Simulation summary

Crystal  Space group  Case  Theory  Calculated E_gap [eV]  measured
Zr3Si3N8  R-3m, #166  -  DFT (PBEsol)  1.0  -
Ga5P2As2Sb  Imm2  on the lattice of Al5P2As2Sb  DFT (LDA)  0.4  -
aluminum orthoarsenate (AlAsO4)  Fd-3m, #227  -  AM05  2.1  -
BiSeO  I4/mmm, #139  -  DFT (LDA)  0.2  -
Mg-Sc-Zn compound MgSc2Zn  Cmmm, #65  -  hybrid DFT (HSE06)  0.0  -
WMoS4 (tungsten molybdenum sulfide)  P-6m2, #187  -  HSE06+D3(BJ)  1.4  WMoS4 (alloy, P63/mmc): band gap 1.4 eV (photoluminescence at ambient conditions)
Sc2SiGe  Amm2, #38  +2.25% shear strain between [010] and [001]  DFT (PBEsol)  0.0  -
lead hafnium oxide (PbHfO3)  R3m, #160  at 15 GPa  hybrid DFT (HSE06)  4.0  PbHfO3 (perovskite, Pbam) at ambient pressure: band gap 3.4 eV (optical measurement)
In2Ga2PAs3  R3m, #160  -  PBEsol0  1.0  -
sodium phosphanide (NaPH2)  Imm2, #44  -  GW (G0W0 from r²SCAN)  3.9  -
FeSi-type cobalt monosilicide  -  +2.4% uniaxial strain along [110], other dimensions held  HSE12s  0.0  -
HfSnO4 (hafnium tin oxide)  Cmmm, #65  -  hybrid DFT (HSE06)  4.1  -
LaAuTe2 (lanthanum gold telluride)  C2/m, #12  -  GW (G0W0 from r²SCAN)  1.1  -
CaAs2O6  P-31m, #162  -  DFT (LDA)  3.7  -
CdMg4SSe4  I-4m2, #119  -  hybrid DFT (HSE06)  3.0  -
Ta-Cr compound Ta4Cr  I4/m, #87  -  HSEsol  0.0  -